compound & space group & case & theory & remark & mean atomic volume [Å³/atom] & measured \\
\hline
RbAgZnSe$_{2}$ & Cmme & - & hybrid DFT (HSE06) & - & 28.9 & - \\
In3Ga2AsSb4 & R3m & -0.75% uniaxial strain along [0001] & DFT (LDA) & - & 30.0 & - \\
AgPS$_{3}$ & Immm & - & DFT-PBEsol & - & 23.4 & AgPS3 (C2/m): volume = 21.13 Å³/atom (diffraction) \\
ZnHfO$_{3}$ & R-3 & - & DFT-PBEsol & - & 11.4 & - \\
SiNH$_{6}$F & R3m & - & PET-OMAD-S+D3(BJ) (machine-learned potential) & - & 9.8 & - \\
monoclinic ZrO$_{2}$ & P2$_{1}$/c & - & PET-MAD-S 1.6 (machine-learned potential) & - & 11.8 & volume = 11.88 Å³/atom (diffraction) \\
Al$_{4}$PAs$_{2}$Sb & I-42m & +1% strain applied along the [100] axis & DFT-PBEsol & - & 23.8 & - \\
InGaPBi & P3m1 & - & SevenNet-l3i5 (machine-learned potential) & - & 29.8 & - \\
Ti$_{6}$PtAs$_{2}$ & P-62m & - & DFT (r2SCAN) & - & 16.3 & - \\
CsRbTe & P4/nmm & -1.5% biaxial strain parallel to (001) & PBEsol+D3(BJ)-ATM & - & 49.3 & - \\
Ag$_{4}$Cu$_{2}$Ga & I4/mmm & - & PET-OMat-S (machine-learned potential) & - & 17.0 & - \\
Ti3SO5 & P31m & - & SCAN+rVV10 & - & 14.2 & - \\
TiFeB2 & Amm2 & - & DFT-PBEsol & - & 9.0 & - \\
Ba$_{2}$Cd$_{4}$P$_{2}$SbAs & I4mm & - & DFT-PBEsol & - & 30.0 & - \\
Cd$_{4}$S$_{2}$SeTe & P4mm & - & DFT (LDA) & - & 22.2 & - \\
Cd$_{4}$Zn$_{3}$Se$_{7}$ & R3m & - & DFT (r2SCAN) & - & 26.1 & - \\
In$_{4}$SOTe$_{4}$ & Imm2 & - & MACE-MPA-0+D3(BJ) (machine-learned potential) & - & 38.4 & - \\
TiNiAs & P63/mmc & - & AM05 & - & 13.5 & - \\
RbMgBi & P4/nmm & -0.75% biaxial strain in the (110) plane & hybrid DFT (HSE06) & - & 35.7 & - \\
ScNb$_{2}$Mn$_{3}$ & P4/mmm & - & HSE12s & doubtful: the run may have ended in a false, metastable or unconverged electronic or spin state & 16.1 & - \\
MgAl$_{2}$F$_{8}$ & C2/m & - & PBEsol+D3(BJ) & - & 13.1 & - \\
Zn2PCl2 & C2/m & - & DFT (r2SCAN) & - & 20.8 & - \\
FeS & P4/nmm & -1% strain applied along the [100] axis & HSE06+D3(BJ) & - & 14.7 & unstrained FeS (P4/nmm): volume = 17.03 Å³/atom (298 K, diffraction) \\
Cu$_{2}$HgTiS$_{4}$ & I-42m & - & r2SCAN+rVV10 & - & 19.9 & - \\
Ti$_{2}$WNbC$_{4}$ & P4mm & - & hybrid DFT (HSE06) & - & 10.3 & - \\
Ag$_{5}$InGe & P4/mmm & - & DFT (r2SCAN) & - & 18.8 & - \\
PbCdSnS$_{3}$ & P3m1 & - & vdW-DF2 & - & 26.5 & - \\
Mg$_{3}$Sb$_{2}$O$_{8}$ & R-3m & - & DFT-PBEsol & - & 12.0 & - \\
Sr$_{3}$Ag$_{2}$Mg$_{2}$P$_{4}$ & P-3m1 & - & PET-OMAD-S (machine-learned potential) & - & 22.7 & - \\
rock-salt InN & - & - & hybrid DFT (HSE06) & - & 12.5 & InN (P63mc): volume = 15.39 Å³/atom (diffraction) \\
TaMoN & P4/nmm & - & SG4 & - & 12.2 & volume = 12.34 Å³/atom (diffraction) \\
SnGeO$_{4}$ & Pmmm & - & rigid-ion Morse (force field) & - & 10.7 & - \\